Within LDA (VWN), LuTaO4 (space group P2_1, no. 4) (remark: doubtful) is found to have a hole mass (harmonic mean over directions) of 2.080 m_e.
When unstrained V3Si (Pm-3n) is measured, the volume is 13.03 Å³/atom (diffraction). A15 V3Si (+1% equibiaxial strain in (001)) was studied in SevenNet-0 (machine-learned potential), where its volume equals 13.2 Å³ per atom.